Calculated properties

GeSb<sub>2</sub>Se<sub>4</sub> (R3m) by rVV10 -> lattice parameter a 4.088 angstrom, c-axis length 39.51 angstrom
Sc<sub>2</sub>AlN<sub>3</sub> (P2<sub>1</sub>/m), neutral oxygen interstitial (O<sub>i</sub>), 24-atom cell, μ<sub>i</sub> = μ<sub>i</sub>(pure element) by WC (remark: doubtful: it includes the strain energy of another functional's geometry) -> defect formation enthalpy ΔH<sub>f</sub> -1.6 eV
Sr2HfRuO6 (I4/m) by GGA-PBE -> ΔH<sub>f</sub> -2.8 eV per atom
rhombohedral GeSe (R3m), two-dimensional (2D) nanosheet, 3-layer by rSCAN (remark: doubtful: the k-points may have missed a band edge, or a crossing of bands) -> electron affinity (EA) 3.6 eV; vs experiment: GeSe (Pnma): electron affinity 4.27 eV (ionisation energy less the band gap)
Ti<sub>4</sub>V<sub>4</sub>Mn<sub>4</sub>Fe<sub>3</sub>Co (I4mm) by SevenNet-0 (machine-learned potential) -> incompressibility 201 GPa
SrPtIn<sub>2</sub> (Cmcm), (001) face, 3.9 Å thick by WC (remark: doubtful: it includes the strain energy of another functional's geometry) -> surface energy per unit area 1.1 J/m2
InSbTe3 (R3m) by PBE+D3(BJ) -> volume 31 A^3/atom
PtCu<sub>2</sub> (P2<sub>1</sub>/m), (010) face, 5.4 Å thick by MEAM (force field) -> surface energy per unit area 1.8 J/m2
NaLiSc4Au2O8 (P-1) by GGA-PBE (remark: doubtful) -> directionally averaged hole effective mass (harmonic mean) 0.679 mₑ
Nb<sub>2</sub>S<sub>5</sub> (Pmmn), (010) face, 22.6 Å thick by DFT-LDA -> surface energy per unit area 0.6 J/m2
Sb2GaAl2As5 (Cm) by PET-MAD-S 1.6 (machine-learned potential) -> incompressibility 46 GPa
CdSb (Pbca), (001) face, 8.7 Å thick by GGA-PBE -> electron affinity (EA) 3.8 eV
Ba<sub>2</sub>H<sub>3</sub>NO<sub>6</sub> (P-62m) by GGA-PBE -> static k value 10
HfMoSi (Pnma), (001) face, 16.4 Å thick by GGA-PBE -> surface energy per unit area 2.4 J/m2
NiCuZn2 (P4/mmm), (110) surface, 7.7 Å film by revPBE (remark: doubtful: it includes the strain energy of another functional's geometry) -> surface energy per unit area 1.2 J/m2
SrCaZrRuO<sub>6</sub> (I-4) by WC -> DOS near E<sub>F</sub> (about ±0.4 eV) 0.294 states/eV per atom, degree of spin polarisation around E<sub>F</sub> -65.06 %, largest local magnetic moment (spin contribution) 1.341 μ_B